Simulation summary

RbScO₂ (space group P3̄m1, #164) / DFT-HSE06 / volume 14.8 Å³/atom; vs experimental value: RbScO2 (P63/mmc): volume = 14.63 Å³/atom (diffraction)
Mn₂Si (space group P3̄m1, #164) / DFT-PBE / volume 11.2 Å³/atom
EuSc₂ThO₆ (space group Pmn2₁, #31) / DFT-r2SCAN / volume 13.2 Å³/atom
Mn₃Ti₅O₁₂ (space group P1, #1) / r2SCAN+U / volume 10.8 Å³/atom
HgCdTe₂ (space group P4̄m2, #115) / r2SCAN+rVV10 / volume 34.7 Å³/atom
MoSi2-type FeAl2 (space group I4/mmm) / DFT-r2SCAN / volume 12.7 Å³/atom
L12 LaPd₃ (space group Pm3̄m, #221) / DFT-PBE / volume 18.9 Å³/atom; vs experimental value: volume = 18.89 Å³/atom (diffraction)
Tl2SrTa2O7 (space group C2/m) / r2SCAN+rVV10 / volume 14.8 Å³/atom
Rb₇Fe₂F₁₁ (space group I4/mmm, #139) / r2SCAN+U / volume 19.1 Å³/atom
HgF₂ (mercuric fluoride) (space group Cmce, #64) / DFT-r2SCAN / volume 14.8 Å³/atom; vs experimental value: HgF2 (Fm-3m): volume = 14.17 Å³/atom (diffraction)
Mn₃As₂ (space group Ibam, #72) / DFT-r2SCAN / volume 20.8 Å³/atom
BiBO₂F₂ (space group P3₁21, #152) / DFT-PBE / volume 14.8 Å³/atom
IrGa3 (space group Pnma) / DFT-r2SCAN / volume 16.2 Å³/atom
RbMo3F6 (space group C2/m) / r2SCAN+U / volume 20.4 Å³/atom
UTi₂N₂ (space group P3̄m1, #164) / DFT-r2SCAN / volume 13.2 Å³/atom
SrPdBi (space group Pnma, #62) / DFT-r2SCAN / volume 26.5 Å³/atom